DFT results

| Formula | Space group | Case | experimental value | Theory | Remark | Result |
|---|---|---|---|---|---|---|
| face-centered cubic Co | - | - | saturation moment per atom 1.7 μB (fcc, bulk phase value) | LAK | - | magnetization M 1.9 μ_B/atom |
| As$_{2}$O$_{5}$ | No. 43 | (100) plane strained biaxially by +1.2% | - | DFT (PBEsol) | - | conduction-band effective mass 0.46 m_e |
| CoH | Fm-3m | - | - | DFT (r2SCAN) | - | DOS near E$_{F}$ (about ±0.2 eV) 0.434 states/eV per atom; avg. Fermi velocity v$_{F}$ 4.079 10⁵ m/s; spin polarization near the Fermi level -58.41 %; VRH shear modulus G 122.2 GPa; VRH-averaged elastic modulus E 308.3 GPa; elastic stiffness constant C$_{11}$ 367.2 GPa |
| SnSi$_{3}$C$_{2}$Ge$_{2}$ | No. 25 | (100) plane strained biaxially by +2.4% | - | DFT (PBEsol) | - | lattice parameter a 3.716 Å; cell length b 6.608 Å; cell length c 5.475 Å; ρ 4.598 g cm⁻³; average nearest-neighbor distance ⟨d$_{NN}$⟩ 2.096 Å; shortest C–X distance (X in the first shell) 1.930 Å |
| face-centered cubic Rh | - | - | C44 184 GPa (fcc, 300 K), Poisson's ratio 0.26 (fcc), longitudinal speed of sound 6190 m/s, or 6.19 km/s, transverse speed of sound 3470 m/s, Debye temperature 478 K (from elastic constants) | DFT (PBE) | - | elastic stiffness constant C$_{44}$ 185.8 GPa; Voigt-Reuss-Hill Poisson ratio ν$_{VRH}$ 0.251; longitudinal sound velocity v$_{l}$ (polycrystalline) 6.167 km/s; transverse sound velocity v$_{t}$ of the polycrystalline aggregate 3.554 km/s; θ$_{D}$ from elastic constants 486.9 K |
| ruthenium arsenide RuAs$_{4}$ | No. 14 | - | - | DFT (PBE) | - | compression modulus 110 GPa |
| Mn-Fe-Sn compound Mn$_{3}$Fe$_{3}$Sn$_{2}$ | No. 187 | (0001) plane strained biaxially by +3% | - | DFT (PBE) | doubtful: the cell may not be fully relaxed | volume 15 Å^3/atom |
| GeBi$_{2}$Sb$_{2}$Te$_{7}$ | No. 164 | - | - | PW91 | doubtful: it includes the strain energy of another functional's geometry | ΔH$_{f}$ -0.2 eV atom⁻¹ |
| chromium indium nitride Cr$_{3}$InN | No. 221 | - | - | DFT (LDA) | - | ΔH$_{f}$ -0.3 eV atom⁻¹ |
| sodium lutetium sulfide NaLuS$_{2}$ | No. 166 | - | a = 3.887, c = 19.706 Å (293 K, diffraction) | DFT (PBEsol) | - | lattice parameter a 3.852 Å; cell length c 19.76 Å; ρ 5.142 g cm⁻³; average nearest-neighbor distance ⟨d$_{NN}$⟩ 2.720 Å |
| defect chalcopyrite CdIn$_{2}$Se$_{4}$ | No. 82 | - | - | PET-MAD-S 1.6+D3(BJ) (machine-learned potential) | - | volume 29 Å^3/atom |
| scandium gallium aluminum oxide Sc$_{2}$GaAlO$_{6}$ | No. 8 | - | - | DFT (r2SCAN) | doubtful: it includes the strain energy of another functional's geometry | ΔH$_{f}$ -3.2 eV atom⁻¹ |